Within r²SCAN, Ca3YIn2 (Pmc21) (remark: metallic, and in good metals electrons carry most of the heat) is found to have a Pugh ratio (K/G) of 1.64, a longitudinal sound velocity of 4.10 km s⁻¹, a sound velocity v<sub>T</sub> (shear mode) of 2.38 km s⁻¹, a mean sound velocity v<sub>m</sub> of 2.64 km s⁻¹, a T<sub>Debye</sub> of 251 K and a κ<sub>min</sub> of 0.50 W/(m·K).

Within r²SCAN, alpha-TeO<sub>2</sub> is found to have a Pugh ratio (K/G) of 1.96, a longitudinal sound velocity of 3.38 km s⁻¹, a sound velocity v<sub>T</sub> (shear mode) of 1.86 km s⁻¹, a mean sound velocity v<sub>m</sub> of 2.07 km s⁻¹, a T<sub>Debye</sub> of 250 K and a κ<sub>min</sub> of 0.65 W/(m·K). As measured, it has a longitudinal speed of sound of 3.472 km/s (tetragonal, 293 K, Hill average from single-crystal constants, ultrasonic pulse), a transverse speed of sound of 0.617 km/s (slow shear mode), a mean speed of sound of 1.907 km/s (single crystal, 303 K) and a Debye temperature of 232 K (calorimetric, specific heat down to 0.06 K).

Within r2SCAN+rVV10, NiIrTe<sub>4</sub> (P2/m, No. 10) (remark: metallic, and in good metals electrons carry most of the heat) is found to have a Pugh ratio (K/G) of 1.94, a longitudinal sound velocity of 3.30 km s⁻¹, a sound velocity v<sub>T</sub> (shear mode) of 1.82 km s⁻¹, a mean sound velocity v<sub>m</sub> of 2.03 km s⁻¹, a T<sub>Debye</sub> of 211 K and a κ<sub>min</sub> of 0.47 W/(m·K).

Within r²SCAN, MnRuSi (Pnma, No. 62) (remark: metallic, and in good metals electrons carry most of the heat) is found to have a Pugh ratio (K/G) of 2.23, a longitudinal sound velocity of 5.90 km s⁻¹, a sound velocity v<sub>T</sub> (shear mode) of 3.12 km s⁻¹, a mean sound velocity v<sub>m</sub> of 3.49 km s⁻¹, a T<sub>Debye</sub> of 431 K and a κ<sub>min</sub> of 1.2 W/(m·K).

Sr<sub>3</sub>MnO<sub>5</sub> (I4/mcm, No. 140) was studied in r2SCAN+U, where its Pugh ratio (K/G) equals 1.87, its longitudinal sound velocity equals 5.56 km s⁻¹, its sound velocity v<sub>T</sub> (shear mode) equals 3.10 km s⁻¹, its mean sound velocity v<sub>m</sub> equals 3.45 km s⁻¹, its T<sub>Debye</sub> equals 419 K and its κ<sub>min</sub> equals 1.1 W/(m·K).

PaMnH<sub>6</sub> (R-3m, No. 166) was studied in r²SCAN, where its Pugh ratio (K/G) equals 1.81, its longitudinal sound velocity equals 5.06 km s⁻¹, its sound velocity v<sub>T</sub> (shear mode) equals 2.85 km s⁻¹, its mean sound velocity v<sub>m</sub> equals 3.18 km s⁻¹, its T<sub>Debye</sub> equals 494 K and its κ<sub>min</sub> equals 1.6 W/(m·K).

MgScRhO4 (Imma) was studied in r²SCAN, where its Pugh ratio (K/G) equals 2.83, its longitudinal sound velocity equals 7.08 km s⁻¹, its sound velocity v<sub>T</sub> (shear mode) equals 3.47 km s⁻¹, its mean sound velocity v<sub>m</sub> equals 3.90 km s⁻¹, its T<sub>Debye</sub> equals 516 K and its κ<sub>min</sub> equals 1.5 W/(m·K).

KSmPdO<sub>3</sub> (C2/m, No. 12) was studied in r²SCAN, where its Pugh ratio (K/G) equals 1.79, its longitudinal sound velocity equals 4.89 km s⁻¹, its sound velocity v<sub>T</sub> (shear mode) equals 2.77 km s⁻¹, its mean sound velocity v<sub>m</sub> equals 3.08 km s⁻¹, its T<sub>Debye</sub> equals 370 K and its κ<sub>min</sub> equals 0.94 W/(m·K).